Computed values

- RuPt (#123), biaxially strained by +0.8% in the (001) plane: WC density of states within about 0.2 eV of the Fermi level 1.398 states/eV per atom, mean Fermi velocity 4.655 10⁵ m/s, energy relative to the unstrained cell 2.580 meV/atom, mean in-plane stress, positive in tension 3.262 GPa
- LuTlAsCl, two-dimensional structure: r2SCAN+D4 calculated band gap 2.20 eV
- SnSiGe2 (Pmm2): DFT-PBEsol lattice constant a 5.193 Å, lattice constant b 5.227 Å, lattice constant c 2.909 Å, density 6.143 g/cm³, mean distance to the nearest neighbour 2.676 Å
- Na₂AlBZrO₆ (#160): DFT-PBE density 3.064 g/cm³, mean distance to the nearest neighbour 1.783 Å, lattice constant a 5.553 Å, lattice constant c 16.50 Å, mean distance from the Na site to its first shell of neighbours 3.057 Å
- Rb₂LiBiCl₆ (#123): DFT (LDA) volume 28.3 Å³/atom
- MgSiSb₂ (#122): DFT-PBEsol calculated band gap 0.86 eV
- platinum silicide (#221): PET-OMat-S (machine-learned potential) formation energy -0.21 eV/atom [measured: PtSi (Pnma): formation enthalpy -120 kJ/mol, or -0.62 eV/atom (298.15 K)]
- Zr₂Se₃Te (#164): PBE+D3(BJ) formation energy -1.22 eV/atom
- Nb₅TiN₆ (#164): SevenNet-l3i5 (machine-learned potential) formation energy -1.05 eV/atom
- BaHg (#221), at the lattice parameters of SrHg: DFT-r2SCAN calculated band gap 0.00 eV [measured: unstrained BaHg (CsCl type, Pm-3m): band gap 0 eV (a metal, no gap)]
- Sn₄SSe₃ (#6), P = 6 GPa: GW (G₀W₀@PBE) (remark: doubtful: the step to a band edge, which was taken from another method's bands, may not hold here) calculated smallest direct gap 0.405 eV [measured: Sn4SSe3 (alloy, Pnma) at ambient pressure: band gap 0.94 eV (300 K)]
- In₃GaN₄ (#6), biaxially strained by -2% in the (001) plane: DFT-r2SCAN energy relative to the unstrained cell 9.534 meV/atom, mean in-plane stress, positive in tension -5.152 GPa
- GaAl₃As₄ (#38), under uniaxial strain of +3% in the [100] direction, other dimensions fixed: HSE06@PBE calculated smallest direct gap 1.581 eV [measured: unstrained Ga0.25Al0.75As (alloy, F-43m): smallest direct gap 2.42 eV (300 K, Schottky barrier photoresponse)]
- InAlO₂ (#194): MACE-MPA-0 (machine-learned potential) shear modulus (Hill average) 73.83 GPa, Young's modulus (Hill average) 187.4 GPa, elastic constant C11 253.8 GPa, elastic constant C12 97.43 GPa, elastic constant C13 23.13 GPa, elastic constant C33 432.5 GPa
- silicon carbide (#194): rev-vdW-DF2 volume 8.5 Å³/atom [measured: SiC (24-layer polytype, R3m): volume 10.37 Å³/atom (diffraction)]
- LaNiGa₂ (#65), biaxially strained by +2.25% in the (001) plane: MACE-MPA-0 (machine-learned potential) energy relative to the unstrained cell 9.786 meV/atom, mean in-plane stress, positive in tension 3.306 GPa